DFT results

Heusler Au2CeIn
functional: r²SCAN
ΔEf: -0.73 eV atom⁻¹

intermetallic SrPtIn (Pnma, #62)
functional: r2SCAN+rVV10
ΔEf: -0.87 eV atom⁻¹

B2BaS4 (Cc, #9)
functional: r2SCAN+rVV10
ΔEf: -1.17 eV atom⁻¹

Hf6C5H (C2/m), no spin
functional: r²SCAN
ΔEf: -1.01 eV atom⁻¹

intermetallic Lu3Fe7Co2 (R-3m, #166)
functional: r²SCAN
ΔEf: -0.10 eV atom⁻¹

Ga2Mg2S3Te2 (P-3m1, #164)
functional: r2SCAN+rVV10
ΔEf: -1.03 eV atom⁻¹

manganese arsenide Mn4As3 (C2/m, #12)
functional: r²SCAN
ΔEf: -0.41 eV atom⁻¹

intermetallic Co5Al3 (Cmmm, #65)
functional: PBEsol
ΔEf: -0.39 eV atom⁻¹

niobium boride Nb54B (P4/mmm, #123), spin polarisation off
functional: r²SCAN
ΔEf: 0.00 eV atom⁻¹

Bi15GaZr8O40 (P1)
functional: r2SCANh
ΔEf: -2.16 eV atom⁻¹

xenotime-type lutetium phosphate
functional: r2SCAN+rVV10
ΔEf: -3.32 eV atom⁻¹
experimental value: formation enthalpy = -1956 kJ/mol (powder, 298.15 K, oxide-melt solution calorimetry)

cesium copper selenide CsCuSe4 (P212121, #19)
functional: r2SCAN+rVV10
ΔEf: -0.51 eV atom⁻¹

sodium copper antimonide NaCu4Sb2 (C2/m, #12), spin polarisation off
functional: r²SCAN
ΔEf: -0.13 eV atom⁻¹

γ-sodium ferrite
functional: r2SCAN+U
ΔEf: -1.79 eV atom⁻¹
experimental value: Na2Fe2O4 (phase not stated): formation enthalpy = -1330.5 kJ/mol (298 K)

F5KSbTl (Cmcm, #63)
functional: r²SCAN
ΔEf: -2.55 eV atom⁻¹

zirconium iron silicide ZrFe2Si2 (Pbcm, #57), spin polarisation off
functional: r²SCAN
ΔEf: -0.44 eV atom⁻¹